Calculated properties

When Cu6Si8CO22F4 (space group P-1) is calculated with r2SCAN+U+rVV10, the theoretical electronic band gap is 2.31 eV.
When the rubidium silver iron fluoride RbAgFeF6 (space group No. 62) is calculated with r2SCAN+U, the ΔHf is -2.33 eV per atom.
When Sc2Te3 (scandium sesquitelluride) (space group No. 70) is calculated with r2SCAN+rVV10, the net spin moment is 0.00 μB/atom.
We ran r2SCAN+U on Ca(VO)2(PO4)2 (space group No. 43) and found that its ρ_calc is 3.63 g/cm³ and its formation energy ΔEcp relative to the most competing phases is -20 meV per atom.
When the barium vanadium selenide Ba2V2Se5 (space group No. 2) is calculated with r2SCAN, the volume per atom is 27.9 Å³ per atom.
We ran r2SCAN on the strontium manganese oxide Sr2MnO3 (space group No. 29) and found that its ΔHf is -2.59 eV per atom.
When CoBr2 (cobalt dibromide) (space group No. 137) is calculated with r2SCAN+U, the volume per atom is 29.9 Å³ per atom.
We ran r2SCAN on BaMgPF (space group No. 129) and found that its volume per atom is 22.2 Å³ per atom.
When alpha-quartz GeO2 (space group P3121) is calculated with r2SCAN+U+rVV10, the ρ_calc is 4.39 g/cm³. In the lab, it shows a density of 4.28 g/cm³ (hexagonal quartz-like).
We ran r2SCAN on B20 manganese monogermanide and found that its largest atom-resolved magnetic moment is 3.19 μB, its saturation magnetization is 0.00 T, its magnitude of the spin polarization at the Fermi level is 0.00 % and its energy gain of the FM state over the most stable alternative spin configuration is -18.9 meV per magnetic atom. When it is measured, the ordered moment is 1.83 μB (B20 cubic, for Mn, 10 K, neutron powder diffraction) and the saturation moment per atom is 1 μB (cubic B20 (FeSi type), ceramic, high-field magnetisation).
When the yttrium cobalt iron oxide Y3CoFe3O10 (space group No. 12) is calculated with r2SCAN, the B0 is 162 GPa.
When the copper zinc oxide CuZn2O3 (space group No. 131) is calculated with PET-OMat, harmonic, on a structure that the potential relaxed and DFT didn't, the frequency of the softest zone-centre optic mode with a machine-learning interatomic potential (negative when imaginary) is 37 cm⁻¹, the highest zone-centre mode wavenumber from an ML force field neglecting LO/TO splitting is 554 cm⁻¹, the lowest vibrational wavenumber among modes that double the unit cell (machine-learned force field, negative when imaginary) is 16 cm⁻¹, the largest imaginary phonon frequency from a machine-learning potential (given as negative, 0 if none) is 0 cm⁻¹, the highest phonon frequency from a machine-learned interatomic potential is 554 cm⁻¹ and the average vibrational frequency calculated with a machine-learned force field is 295 cm⁻¹.
We ran r2SCAN+U+rVV10 on CuVO3 (space group R3c) and found that its volume per atom is 9.9 Å³ per atom.
When the Mn-Co-Cu-Al compound MnCo2CuAl4 (space group No. 65) is calculated with r2SCAN, the B0 is 128 GPa.
We ran r2SCAN+rVV10 on SiSe (silicon monoselenide) (space group No. 5) and found that its ρ_calc is 3.75 g/cm³, its formation energy ΔEcp relative to the most competing phases is 36 meV per atom and its cohesive energy per atom is 4.10 eV per atom.
We ran HSEsol on the potassium sodium antimonide K2Na7Sb3 (space group No. 164) and found that its volume per atom is 27.3 Å³ per atom.
When SiTe2 (space group I-42d) is calculated with diffusion Monte Carlo on cohesion (with LDA's fixed nodes, against r2SCAN), the ΔE_coh (DMC − DFT) is 0.10 eV per atom.
We ran HSE06 on the actinium germanide Ac5Ge8 (space group No. 40) and found that its ρ_calc is 7.90 g/cm³ and its formation energy ΔEcp relative to the most competing phases is 23 meV per atom.
When the francium dysprosium aluminum oxide FrDy2AlO5 (space group No. 19) is calculated with r2SCAN (remark: 4f moments left out), the net spin moment is 0.00 μB/atom.
When a (01-13)-oriented surface of Nb-V-Mn compound Nb4V3Mn11 (space group No. 164) is calculated with r2SCAN, the γ_surf is 2.42 J/m2.
We ran r2SCAN on PdTe2 (palladium ditelluride) (space group No. 166) and found that its ρ_calc is 7.27 g/cm³, its formation energy ΔEcp relative to the most competing phases is 46 meV per atom, its cohesive energy per atom is 3.17 eV per atom and its density of states at the Fermi level is 0.38 per eV per atom. In experiments on PdTe2 (Cd(OH)2 (C6) type, P-3m1), the density is 8.3 g/cm³ (single crystal, X-ray density).
We ran r2SCAN+rVV10 on Sr2As3O9I (space group No. 147) and found that its net spin moment is 0.00 μB/atom.
When the copper zirconium ruthenium oxide Cu2ZrRuO6 (space group No. 73) is calculated with r2SCAN+U, the ρ_calc is 6.07 g/cm³ and the formation energy ΔEcp relative to the most competing phases is 111 meV per atom.
When the Ni-Pt compound Ni2Pt3 (space group No. 65) (double counting: fixed, bands: pbesol, kelvin: 600) is calculated with PBEsol+DMFT at 600 K with a fixed double counting, paramagnetic, the DMFT-calculated electronic gap of the paramagnet is 0.0 eV, the m*/m_band (DMFT) is 1.60, the DMFT-calculated electronic heat capacity coefficient per f.u. is 33.9 mJ/(mol K²), the largest long-lived local moment of the paramagnet along a single axis from dynamical mean-field theory is 0.38 μB and the largest instantaneous local magnetic moment along one axis from DMFT is 1.07 μB.